At the DFT (LDA) level, ordered In$_{0.5}$Al$_{0.5}$N (No. 156) shows a volume per atom of 13 A^3/atom.

At the SevenNet-0 (machine-learned potential) level, IrMoO5 (Amm2) shows a bulk elastic modulus of 176 GPa.

In the lab, MoC (phase not stated) shows a formation enthalpy of -8.368 kJ/mol (298 K). According to DFT (LDA), MoC (No. 194) (remark: doubtful: it includes the strain energy of another functional's geometry) has a heat of formation of -0.1 eV/atom.

According to DFT-PBEsol, ordered NiSi$_{0.25}$Ge$_{0.75}$ (No. 31) (-1.5% axial strain in the [001] direction) has a volume per atom of 13 A^3/atom.

At the PET-OMAD-S (machine-learned potential) level, Hf$_3$GeSi$_2$N$_8$ (No. 6) shows a lowest zone-centre optic mode frequency (negative when imaginary) of -69.64 cm-1.

According to SevenNet-l3i5 (machine-learned potential), PdNb$_2$S$_6$ (No. 12) (remark: doubtful: it includes the strain energy of another functional's geometry) has a heat of formation of -0.8 eV/atom.

In experiments on In0.75Ga0.25P (P63mc), the band gap is 1.6 eV (nanostructure, 10 K, photoluminescence assigned to band-to-band emission). According to HSEsol, ordered In$_{0.75}$Ga$_{0.25}$P (No. 215) (cell parameters taken from In$_3$GaAs$_4$) has a calculated band gap E$_g$ of 0.6 eV.

According to DFT (r2SCAN), LaLuAl$_2$O$_6$ (No. 121) ((001) in-plane biaxial strain of +1%) has a lattice parameter a of 5.309 Å, a c lattice constant of 7.473 Å, a theoretical density of 7.313 g/cm^3, an average distance from each atom to its closest neighbor of 1.993 Å, a minimum distance from La to its nearest neighbors of 2.477 Å and a longest La bond length in the first coordination shell of 2.870 Å.

Measurements on BaSe (Fm-3m) find a volume of 35.94 Å³/atom (diffraction). According to DFT-PBEsol, NaCl-type BaSe has a volume per atom of 35 A^3/atom.

At the DFT-PBE level, Ti3PtAl4 (Pm) shows a volume per atom of 16 A^3/atom.

At the rev-vdW-DF2 level, MoReTe$_4$ (No. 8) shows a N(E) within ~0.2 eV of E$_F$ of 0.413 states/eV per atom.

At the DFT-PBEsol level, ZrCrNbN$_3$ (No. 44) shows a volume per atom of 10 A^3/atom.